formula  space group  system  method  remark  result  experiment
cubic NbPdCu4  F-43m  neutral copper vacancy defect (VCu), 24-atom cell  rev-vdW-DF2  -  density of states within about 0.4 eV of the Fermi level 0.521 states/eV per atom  -
Sr3HfV2O9  P-3m1  Bi substituting for V, 1 in 4  HSE  -  net spin moment of the cell 2 μB; largest spin moment on one atom 1.050 μB  -
ZrTiSnS6  -  neutral Sn-on-Ti antisite in a sheet, 36-atom cell, from the pure elements  HSE  doubtful: it includes the strain energy of another functional's geometry  defect formation energy 3.29 eV  -
tetragonal RhPd4Ni4(110) slab  I4/mmm  22.4 Å film  r²SCAN  -  net moment 0.68 μB/atom  -
orthorhombic barium trisulfide (BaS3)  Aea2  -  GGA-PBEsol  -  volume 27.0 Å³/atom  BaS3 (P21212): volume = 24.16 Å³/atom (diffraction)
orthorhombic RbCa2Cl5(100) slab  Immm  8.4 Å film  GGA-PBEsol  -  calculated band gap 4.57 eV  -
monoclinic NbW4Mo  C2/m  -  GGA-PBEsol  -  elastic Debye temperature 393.3 K  -
cubic MgLa2Al(110) slab  Fm-3m  5.4 Å film  HSE12s  -  density of states within about 0.2 eV of the Fermi level 1.361 states/eV per atom  -
rhombohedral Cs2Cu3HfF12  R-3m  neutral interstitial fluorine (F_i), 36-atom cell  GGA-PBEsol  not the ground state  net spin moment of the cell 5 μB; largest spin moment on one atom 0.683 μB  -
tetragonal Ta10W8CoRu  I4/mmm  -  SevenNet-l3i5 (machine-learned potential)  -  volume 16.7 Å³/atom  -
monoclinic Fe3Pt5Co2  P2/m  -  r²SCAN  -  density 15.23 g/cm³; mean distance to the nearest neighbour 2.647 Å; lattice constant a 6.061 Å; lattice constant b 3.714 Å; lattice constant c 6.107 Å; β of the conventional cell 90.37 °  -
rhombohedral Nb3Mo3SnGe  R3  tin-site indium (InSn), 1 in 4  HSE  -  density of states within about 0.4 eV of the Fermi level 0.332 states/eV per atom  -
tetragonal MgPd2In  P4/mmm  -  r²SCAN  doubtful: the cell and its end members may not have kept one structure  energy of mixing from Pd3In and Mg3In in the Pm-3m structure -337.8 meV/atom  -
trigonal Ba3HfTi2O9  P-3m1  neutral barium vacancy defect (VBa) (site 2 of 2), 30-atom cell, from the pure elements  r²SCAN  doubtful: this method may have relaxed the cell to another structure than the given one  defect formation energy 9.46 eV  -
orthorhombic RbKZnGe  Amm2  -  r²SCAN  -  elastic Debye temperature 161.8 K  -
InAlS3  Cmc21  -  rVV10  doubtful  hole mass (harmonic mean over directions) 0.865 m_e  -